Calculated properties

| Compound | Space group | Case | experimental value | Theory | Remark | Result |
|---|---|---|---|---|---|---|
| V5Mo | Cmmm | - | - | r2SCAN | - | electronic DOS in a window of about ±0.2 eV centered on the Fermi energy 1.360 states/eV per atom |
| V<sub>2</sub>GaC MAX phase | - | - | - | BLYP | - | electronic DOS in a window of about ±0.2 eV centered on the Fermi energy 0.596 states/eV per atom |
| Hf2AlC MAX phase | P63/mmc | - | - | OFR2 | - | electronic DOS in a window of about ±0.2 eV centered on the Fermi energy 0.300 states/eV per atom |
| Li | Im-3m | - | plasma energy 6.4 eV (Drude fit to optical data) | r2SCAN | - | electronic DOS in a window of about ±0.2 eV centered on the Fermi energy 0.438 states/eV per atom; mean Fermi speed 9.313 10⁵ m/s; ħω_p (directional average) 6.968 eV; ρ<sub>0λ</sub> averaged over transport directions 9.651 10⁻¹⁶ Ω m² |
| Hg<sub>4</sub>MnSe<sub>2</sub>Te<sub>3</sub> | Imm2 | - | - | r2SCAN | not the ground state | electronic DOS in a window of about ±0.2 eV centered on the Fermi energy 0.043 states/eV per atom; spin polarization near the Fermi level 78.10 %; maximum atom-resolved spin moment 4.524 μ_B |
| ScNbGe (scandium niobium germanide) | P4/nmm | - | - | r²SCAN+D3(BJ) | - | electronic DOS in a window of about ±0.2 eV centered on the Fermi energy 0.951 states/eV per atom |
| La4PdAg3 | P4/mmm | - | - | PBEsol | - | electronic DOS in a window of about ±0.2 eV centered on the Fermi energy 1.068 states/eV per atom; modulus of rigidity (Hill average) 13.23 GPa; modulus of elasticity (Hill average) 37.06 GPa; elastic stiffness constant C<sub>11</sub> 72.54 GPa; elastic stiffness constant C<sub>12</sub> 56.62 GPa; elastic stiffness constant C<sub>13</sub> 56.62 GPa |
| PdCuS<sub>2</sub> (palladium copper sulfide) | Pmna | lattice parameters set to PtCuS<sub>2</sub> values | - | r²SCAN+SOC | - | electronic DOS in a window of about ±0.2 eV centered on the Fermi energy 0.282 states/eV per atom |
| Ni2CoGa | F-43m | - | - | HSE06 | - | electronic DOS in a window of about ±0.2 eV centered on the Fermi energy 0.424 states/eV per atom; spin polarization near the Fermi level -40.50 %; maximum atom-resolved spin moment 1.983 μ_B |
| Mg-Zr-Ir-Co compound MgZrIrCo | F-43m | (110)-plane biaxial strain: +3%, cell clamped out of plane | - | TPSS | - | electronic DOS in a window of about ±0.2 eV centered on the Fermi energy 0.374 states/eV per atom; mean Fermi speed 3.151 10⁵ m/s |
| Sc<sub>3</sub>FeO (scandium iron oxide) | Pm-3m | - | - | PBEsol | - | electronic DOS in a window of about ±0.2 eV centered on the Fermi energy 1.123 states/eV per atom; spin polarization near the Fermi level 19.69 %; modulus of rigidity (Hill average) 51.03 GPa; modulus of elasticity (Hill average) 132.2 GPa; elastic stiffness constant C<sub>11</sub> 154.7 GPa; elastic stiffness constant C<sub>12</sub> 83.80 GPa |
| TiNbMo4 | F-43m | - | - | HSE06 | - | electronic DOS in a window of about ±0.2 eV centered on the Fermi energy 0.475 states/eV per atom; modulus of rigidity (Hill average) 75.58 GPa; modulus of elasticity (Hill average) 204.6 GPa; elastic stiffness constant C<sub>11</sub> 312.1 GPa; elastic stiffness constant C<sub>12</sub> 192.6 GPa; elastic stiffness constant C<sub>44</sub> 88.42 GPa |
| InB2AlSb4 | R3m | - | - | r2SCAN | - | electronic DOS in a window of about ±0.2 eV centered on the Fermi energy 0.096 states/eV per atom |
| Gd2BiO2 | I4/mmm | +2% biaxial strain in the (001) plane, other dimensions held | - | PBEsol | - | electronic DOS in a window of about ±0.2 eV centered on the Fermi energy 0.147 states/eV per atom; spin polarization near the Fermi level -11.20 %; maximum atom-resolved spin moment 6.837 μ_B; strain energy per atom 9.561 meV/atom; half-trace of the in-plane stress tensor (compression negative) 3.628 GPa |
| Ir-Cu-Zn compound IrCu<sub>2</sub>Zn | I4/mmm | lattice parameters set to IrRh<sub>2</sub>Zn values | - | TM | - | electronic DOS in a window of about ±0.2 eV centered on the Fermi energy 0.635 states/eV per atom; mean Fermi speed 3.840 10⁵ m/s |
| Rh-Al-Cu compound RhAlCu<sub>4</sub> | P4/mmm | - | - | rev-vdW-DF2 | - | electronic DOS in a window of about ±0.2 eV centered on the Fermi energy 0.490 states/eV per atom |
| Ni-Cu-Sn compound Ni<sub>2</sub>CuSn | I4/mmm | (001)-plane biaxial strain: +2%, cell clamped out of plane | - | SCAN+rVV10 | - | electronic DOS in a window of about ±0.2 eV centered on the Fermi energy 0.558 states/eV per atom; mean Fermi speed 5.227 10⁵ m/s; strain energy per atom 9.538 meV/atom; half-trace of the in-plane stress tensor (compression negative) 6.085 GPa |
| Ti-Rh compound TiRh<sub>4</sub> | I4/mmm | - | - | LDA | - | electronic DOS in a window of about ±0.2 eV centered on the Fermi energy 1.203 states/eV per atom |
| Ca-Zr-Ir compound CaZrIr | P4/nmm | - | - | r2SCAN | - | electronic DOS in a window of about ±0.2 eV centered on the Fermi energy 1.074 states/eV per atom; ħω_p (directional average) 3.347 eV; ω<sub>p</sub> (basal plane) 3.863 eV; Drude plasma frequency for light polarized along c 1.936 eV; ρ<sub>0λ</sub> averaged over transport directions 14.07 10⁻¹⁶ Ω m²; ρλ perpendicular to the c-axis 10.59 10⁻¹⁶ Ω m² |
| NbWSe<sub>2</sub>Te<sub>2</sub> | P3m1 | - | - | r2SCAN | - | electronic DOS in a window of about ±0.2 eV centered on the Fermi energy 0.524 states/eV per atom |
| Co-Fe compound Co<sub>2</sub>Fe<sub>3</sub> | C2/m | - | - | N12 | - | electronic DOS in a window of about ±0.2 eV centered on the Fermi energy 0.887 states/eV per atom; spin polarization near the Fermi level -62.67 %; maximum atom-resolved spin moment 2.499 μ_B |
| TiSi2S6 | P-31m | - | - | LAK | - | electronic DOS in a window of about ±0.2 eV centered on the Fermi energy 0.075 states/eV per atom |
| In<sub>2</sub>B<sub>3</sub>P<sub>2</sub>Sb<sub>3</sub> | Imm2 | - | - | LDA | doubtful | electronic DOS in a window of about ±0.2 eV centered on the Fermi energy 0.203 states/eV per atom |
| LaAgCuAl3 | P-6m2 | - | - | HSE06 | - | electronic DOS in a window of about ±0.2 eV centered on the Fermi energy 0.242 states/eV per atom |